crystal, space group, case, method, remark, result, experiment
monoclinic SiGe, C2/m, "(001)-oriented surface, 6.7 Å film, hydrogen-capped", HSE06@PBE, -, EA 3.20 eV, -
trigonal K2PtC2, P-3m1, "neutral O interstitial defect (O_i), 30-atom cell", GGA-PBE, -, computed maximum bandgap in the neighbourhood of the Fermi energy 0.556 eV; computed E_LUMO − E_HOMO 0.556 eV, -
trigonal K2Sb2HfS6, P-3, -, GGA-PBEsol, -, computed maximum bandgap in the neighbourhood of the Fermi energy 1.797 eV; computed E_LUMO − E_HOMO 1.797 eV, -
tetragonal potassium tetrafluoroaluminate, I-4m2, -, PBE+D3(BJ), -, atomic volume 15.4 Å^3/atom, KAlF4 (P4/mbm): volume 13.04 Å³/atom (diffraction)
Co2Ni2Cu, R-3m, -, GGA-PBEsol, -, a-axis lattice constant 2.453 angstrom; c-axis lattice parameter 30.43 angstrom; mass per unit volume 9.388 g cm⁻³; mean nearest-neighbour distance 2.433 angstrom; min. internuclear distance 2.428 angstrom, -
cubic rubidium hexafluoronickelate(IV), Fm-3m, "O-for-F substitution (O_F), 4.17% O", GGA-PBEsol, -, net spin magnetisation per cell 1 μ_B; largest local magnetic moment (spin contribution) 0.630 μ_B, -
orthorhombic SnSi2CGe2, Imm2, "(010)-oriented surface, 5.8 Å film", GGA-PBEsol, -, DOS within ~0.2 eV of E_F 0.348 states/eV per atom, -
rhombohedral KO3Br, R3m, "(11-20)-oriented surface, 12.1 Å film", SCAN, -, EA 2.33 eV, -
rhombohedral RbGdS2, R-3m, "(11-20)-oriented surface, 6.1 Å film", GGA-PBEsol, -, EA 2.85 eV, -
2H-molybdenum ditelluride, -, "isolated sheet, 3 layers", r2SCAN+rVV10, -, computed E_g^dir 1.112 eV, bulk MoTe2 (P63/mmc): smallest direct gap 1.03 eV (room-temperature photoluminescence)
orthorhombic Na3PN2O6, Imm2, -, GGA-PBEsol, -, atomic volume 14.3 Å^3/atom, -
monoclinic PdTaNbS6, Cm, "isolated sheet, 2 layers", DFT-LDA, -, electron work function 5.86 eV, -
HfSiO4, F-43m, "(110) surface, 11.7 Å film", PBE0@PBE, -, computed E_g^dir 3.357 eV, -
hexagonal TaNbN2, P-6m2, "neutral Ta vacancy defect (Vac_Ta), 32-atom cell", GGA-PBEsol, -, DOS within ~0.4 eV of E_F 0.247 states/eV per atom, -
chromium gallium carbide MAX phase, P6_3/mmc, "(11-20)-oriented surface, 7.1 Å film", GGA-PBE, doubtful: it includes the strain energy of another functional's geometry, surface energy σ 2.55 J/m2, -
cubic Mg3ZnO4, Pm-3m, -, GGA-PBE, -, atomic volume 9.9 Å^3/atom, -
tetragonal AgCu2Cl3, I-4m2, "(100)-oriented surface, 7.5 Å film", GGA-PBEsol, -, surface energy σ 0.03 J/m2, -
GaLuO3, Cm, -, WC, doubtful: it includes the strain energy of another functional's geometry, E_form -2.73 eV atom⁻¹, -
aluminum antimonide, -, "(110)-oriented surface, 4.4 Å film", RPBE, -, IP 5.22 eV, ionisation energy 5.22 eV ((110) face)
orthorhombic TiWO5, Pmn2_1, "(100)-oriented surface, 5.7 Å film", r2SCAN meta-GGA, -, EA 5.27 eV, -
rhombohedral In2AlGaS6, R3, -, HSE06@PBE, -, computed band gap E_g 1.56 eV, -
trigonal Ti2NbMoN4, P3m1, "neutral N vacancy defect (Vac_N) (next to 6 Ti), 32-atom cell", GGA-PBE, -, average outward breathing displacement of the defect's nearest neighbours 0.051 angstrom; maximum host-atom displacement 0.056 angstrom, -
MgSiSb2, Pna21, -, HSE06@PBE, -, computed band gap E_g 1.23 eV, -
monoclinic Ga3SeS2, C2/m, "isolated sheet, 2 layers", vdW-DF-cx, -, EA 3.82 eV, -